| compound | symmetry | case | functional | volume [A^3/atom] | observed |
|---|---|---|---|---|---|
| monoclinic PbSnNb10 | C2/m | - | r2SCAN+SOC | 18.7 | - |
| hexagonal Ru3LaB2 | P6/mmm | - | r2SCAN+SOC | 13.6 | volume = 13.63 Å³/atom (diffraction) |
| Au3Cu | I4/mmm | +2.4% biaxial strain in the (100) plane | PBEsol | 15.8 | unstrained Au3Cu (Pm-3m): volume = 17.07 Å³/atom (diffraction) |
| monoclinic Cd3SSe2 | Cc | - | HSE06 | 27.8 | - |